{"formula": "TiSi2-type titanium digermanide", "xc": "DFT-PBEsol", "volume [Å³ per atom]": 15.5, "measured": "volume 15.97 Å³/atom (diffraction)"}
{"formula": "NiFe", "sg": "C2/m", "xc": "MACE-MPA-0 (machine-learned potential)", "volume [Å³ per atom]": 11.5, "measured": "NiFe (P4/mmm): volume 11.49 Å³/atom (diffraction)"}
{"formula": "Mg2CrMoO8", "sg": "Amm2", "xc": "DFT-PBEsol", "volume [Å³ per atom]": 12.6}
{"formula": "Lu2SeS", "sg": "P4/mmm", "xc": "PBE+D3(BJ)", "volume [Å³ per atom]": 20.3}
{"formula": "CuAg3I4", "sg": "P-43m", "xc": "DFT-PBEsol", "volume [Å³ per atom]": 31.5}
{"formula": "Li4SiGeO6", "sg": "Cm", "xc": "DFT (LDA)", "volume [Å³ per atom]": 10.0}
{"formula": "B20 cobalt monosilicide", "sg": "P2_13", "xc": "DFT-PBEsol", "volume [Å³ per atom]": 10.5}
{"formula": "rock-salt silver monochloride", "xc": "SevenNet-l3i5 (machine-learned potential)", "volume [Å³ per atom]": 22.2, "measured": "volume 21.33 Å³/atom (diffraction)"}